Calculated properties

Compound & Space group & Case & Method & Remark & Result & experiment \\
\hline
C5Si2TiV2 & P3m1 & ε_biax = +1% in the (0001) plane & r2SCAN & - & energy difference ΔE with respect to the unstrained lattice 2.800 meV atom⁻¹; mean in-plane stress (negative in compression) 4.055 GPa & - \\
Ru2TaTi & P4/mmm & - & PET-OMat-S (machine-learned potential) & without LO-TO splitting & highest optical phonon frequency at Γ 245 1/cm & - \\
PmPo & Fm-3m & - & PBEsol+SOC & - & density of states within about 0.2 eV of the Fermi energy 0.620 states/eV per atom & - \\
Al2CdGeO5 & P3m1 & - & r²SCAN+rVV10 & - & average volume per atom 11.0 Å^3/atom & - \\
Hg2MgTe4Zn & Pmm2 & - & PBEsol & - & orientationally averaged effective hole mass (harmonic average) 0.083 m_0; modulus of rigidity (Hill average) 15.08 GPa; polycrystalline Young's modulus (Hill) 40.41 GPa; Poisson's ratio (Voigt–Reuss–Hill average) 0.340; vL (polycrystal) 3.118 km/s & - \\
AsGa5Sb4 & I-4 & ε_biax = +1.5% in the (110) plane & HSE06 & - & computed direct band gap 0.526 eV; energy difference ΔE with respect to the unstrained lattice 3.925 meV atom⁻¹; mean in-plane stress (negative in compression) 1.610 GPa & unstrained GaAs0.2Sb0.8 (alloy, F-43m): band gap = 0.68 eV (polycrystal, 300 K, optical) \\
In4GaN5 & I4/m & -1.6% uniaxial strain along [100] & PBEsol & - & computed direct band gap 0.991 eV & Ga0.2In0.8N (alloy, P63mc): band gap = 0.98 eV (film, 10 K, photoluminescence) \\
CaCoNi3O8 & R-3m & - & CHGNet 0.3.0 (machine-learned potential) & - & modulus of rigidity (Hill average) 15.43 GPa; polycrystalline Young's modulus (Hill) 43.03 GPa; c11 148.6 GPa; c12 82.60 GPa; c13 34.73 GPa; c33 72.66 GPa & - \\
Sb2O3 (diantimony trioxide) & C2/m & - & rev-vdW-DF2 & - & average volume per atom 15.5 Å^3/atom & Sb2O3 (Fd-3m): volume = 17.34 Å³/atom (diffraction) \\
Co2CuNi & I-4m2 & - & PET-OMat-S (machine-learned potential) & - & bulk modulus B 184 GPa & - \\
B3Ca5FO9 & Cm & +4.5% [100]/[010] shear strain & HSEsol & - & computed bandgap energy 5.86 eV & - \\
C3Ge4PbSi6 & R3m & - & r2SCAN & - & ρ 4.750 g/cm³; mean distance to the closest neighbouring atom 2.112 Å; lattice parameter a 3.663 Å; lattice parameter c 63.38 Å; mean bond length between the Pb site and its 3 nearest neighbours 2.284 Å & - \\
PtScTi & P-62m & - & r²SCAN+rVV10 & - & heat of formation -0.93 eV per atom & - \\
Al5AuMoNb & Pmm2 & - & PBEsol & - & wavenumber of the lowest-lying optical phonon at the Brillouin zone centre (negative if imaginary) 92.83 1/cm & - \\
Y2CrPt3Si4 & P-4m2 & - & SevenNet-l3i5 (machine-learned potential) & without LO-TO splitting & highest optical phonon frequency at Γ 357 1/cm & - \\
A15 Cr3Rh & - & +3% [110]/[001] shear strain & HISS & - & computed bandgap energy 0.00 eV & unstrained Cr3Rh (A15, Pm-3n): band gap = 0 eV (a metal, no gap) \\
CaF6Re & R-3m & - & TM & - & electron effective mass m* 4.22 m_0 & - \\
Al5GaIn2S4Te4 & Cm & ε_biax = +1.2% in the (100) plane & rVV10 & - & energy difference ΔE with respect to the unstrained lattice 1.933 meV atom⁻¹; mean in-plane stress (negative in compression) 0.911 GPa & - \\
AgBaLuS3 & Cmcm & ε_biax = +1% in the (001) plane, all other strains zero & r2SCAN & - & orientationally averaged effective hole mass (harmonic average) 0.618 m_0; energy difference ΔE with respect to the unstrained lattice 1.702 meV atom⁻¹; mean in-plane stress (negative in compression) 1.324 GPa & - \\
Bi2InLa & P6/mmm & - & r2SCAN & doubtful & density of states within about 0.4 eV of the Fermi energy 0.254 states/eV per atom & - \\
Cd2Mg3S3Se2 & Imm2 & ε_biax = +1.6% in the (010) plane, all other strains zero & r2SCAN & - & mean distance to the closest neighbouring atom 2.527 Å; shortest Cd nearest-neighbour distance 2.580 Å; distance from cadmium to the furthest atom in its first coordination sphere 2.662 Å & - \\
AsTe & Fm-3m & +1.2% [001]/[110] shear strain & r2SCAN & - & mean distance to the closest neighbouring atom 2.952 Å; shortest As nearest-neighbour distance 2.952 Å; distance from arsenic to the furthest atom in its first coordination sphere 2.952 Å & - \\
AsSn2Ta6 & P-62m & - & HSE06 & - & average volume per atom 18.3 Å^3/atom & - \\
RbCl2 & I4/mmm & -1.5% biaxial strain in the (110) plane & HISS & - & computed bandgap energy 5.13 eV & - \\